Computed values

LiMgYAg (space group F-43m), 1 + 1 superlattice by PET-OMAD-S (machine-learned potential) -> ν$_{VRH}$ 0.440
HgIn4SeTeS (space group #10), 1 + 1 superlattice by PET-MAD-S 1.6 (machine-learned potential) -> θ$_D$ from the mean sound velocity 189.0 K
ZrNi2Ge2 (space group I4/mmm) by r2SCAN meta-GGA -> crystallographic density D$_x$ 8.024 g/cc, avg. NN distance r$_{NN}$ 2.438 Å, lattice constant a 3.837 Å, c-axis length 9.949 Å, average distance d$_{avg}$ from Ge to the 5 nearest atoms 2.328 Å
LiHg2InS4 (space group I-4) by TASK -> electron band mass 0.25 m0
CsSbS$_2$ (space group R3m) by PET-OMAD-S (machine-learned potential) -> V/N 28.2 Å3/atom [measured: CsSbS2 (P21/c): volume 32.64 Å³/atom (diffraction)]
RhMn$_3$Zr$_4$ (space group P4/mmm) by LAK -> electronic DOS in a window of about ±0.4 eV centered on the Fermi energy 1.012 states/eV per atom, degree of spin polarisation around E$_F$ -33.27 %, max. atomic spin moment m$_s$ 3.608 Bohr magnetons
PbLiNaGeCl$_6$ (space group R3) by r²SCAN0 -> calculated E$_g$ 5.69 eV
AlNiCuB$_2$ (space group Cmmm), 2 + 2 superlattice by r²SCAN-L (remark: doubtful: it includes the strain energy of another functional's geometry) -> E$_f$ 0.02 eV/atom
Co$_2$WRu (space group Pmm2), 1 + 1 superlattice by MS-PBEl (remark: doubtful: it includes the strain energy of another functional's geometry) -> E$_f$ 0.03 eV/atom
Sn$_2$PbS$_2$Te (space group Cmc2$_1$) by r2SCAN meta-GGA (remark: doubtful) -> harmonic average of the effective mass of holes over crystal directions 0.288 m0
MgSrBa$_2$S$_4$ (space group P2/m) by BEEF-vdW -> calculated E$_g$ 2.24 eV
BiSn$_2$Cu$_4$Sb (space group P$\bar{6}$m2), 1 + 1 superlattice by r2SCAN meta-GGA -> E$_f$ 0.05 eV/atom
MnS2 (space group P-3m1) by r²SCAN+rVV10 -> max. atomic spin moment m$_s$ 3.161 Bohr magnetons [measured: MnS2 (Pa-3): ordered moment 5 μB (for Mn, 4.2 K)]
PdLaGe$_2$Si (space group I4mm) by PET-OMat-S (machine-learned potential) -> second-order elastic constant C$_{44}$ 48.64 GPa, ν$_{VRH}$ 0.302, isotropic aggregate V$_P$ 4.621 km s⁻¹, v$_t$ (polycrystal) 2.462 km s⁻¹, θ$_D$ from the mean sound velocity 302.8 K
ZnMgC (space group P4/mmm), 4 + 4 superlattice by DFT (PBEsol) -> E$_f$ 0.47 eV/atom
AgBaSb (space group P6$_3$/mmc) by r2SCAN meta-GGA -> E$_f$ -0.93 eV/atom